First-principles data

* T1-phase sodium niobium oxide, -3% biaxial strain parallel to (001): DFT (PBEsol) strain-induced change in total energy 19.89 meV/atom, average in-plane stress (tensile positive) -9.118 GPa
* ZrMoN2 in P-3m1: DFT (PBE) ΔH_f -0.8 eV/atom
* Ti₄S₂Se₃Te₃ in P3m1, no. 156: DFT (LDA) ΔH_f -1.0 eV/atom
* AgCuNiSn in F-43m, no. 216: DFT (PBEsol) unit-cell edge length a 6.190 Å, density 9.769 g cm⁻³, ⟨d_NN⟩ 2.680 Å
* MgCd₂ZnS₄ in P3m1, no. 156: HSE06@PBE computed direct gap E_g,dir 2.685 eV
* Zr₂Ni₂ZnGe in Amm2, no. 38, uniaxially strained by +2% along [010]: DFT (PBE) unit-cell edge length a 8.154 Å, lattice constant b 5.232 Å, unit cell dimension c 8.768 Å, density 7.776 g cm⁻³, ⟨d_NN⟩ 2.609 Å, shortest Zr–X distance (X in the first shell) 2.793 Å
* HfNbO₄ in Cmmm, no. 65: MACE-MPA-0 (machine-learned potential) (remark: without LO-TO splitting) highest-frequency Γ mode without LO–TO splitting 637 1/cm
* Au₅Pd₃Sn₈ in P-3m1, no. 164, +1.5% biaxial strain parallel to (0001): DFT (PBEsol) N(E) within ~0.4 eV of E_F 0.406 states/eV per atom, strain-induced change in total energy 4.034 meV/atom, average in-plane stress (tensile positive) 2.022 GPa
* CdZn3O4 in P3m1: PBE+D3 atomic volume 13 Å³ per atom
* MgZnO₂ in P4/nmm, no. 129: DFT (PBE) atomic volume 10 Å³ per atom
* MoW3Te8 in Imm2, -0.75% uniaxial strain along [001]: DFT (r2SCAN) (remark: doubtful: the k-points may have missed a band edge, or a crossing of bands) electron effective mass 0.44 m_0
* GeSi₃O₈ in Pmmm, no. 47, +0.75% shear, axes [001] and [100]: DFT (PBE) computed band gap 4.0 eV
* BaVO₂S in Pmm2, no. 25, uniaxially strained by +2.25% along [010]: MACE-MPA-0 (machine-learned potential) (remark: doubtful: it relaxed to a cell whose proportions differ from the given one's by over 8%) strain-induced change in total energy 3.491 meV/atom, axial stress under uniaxial loading (tensile positive) 2.600 GPa
* Sc₃Ta₃Bi₂ in Amm2, no. 38, at 2 GPa: DFT (r2SCAN) N(E) within ~0.2 eV of E_F 0.886 states/eV per atom
* monoclinic tungsten diphosphide: DFT (r2SCAN) atomic volume 15 Å³ per atom; vs experiment: volume = 14.60 Å³/atom (diffraction)
* TaVCN in P3m1, no. 156: DFT (PBEsol) atomic volume 10 Å³ per atom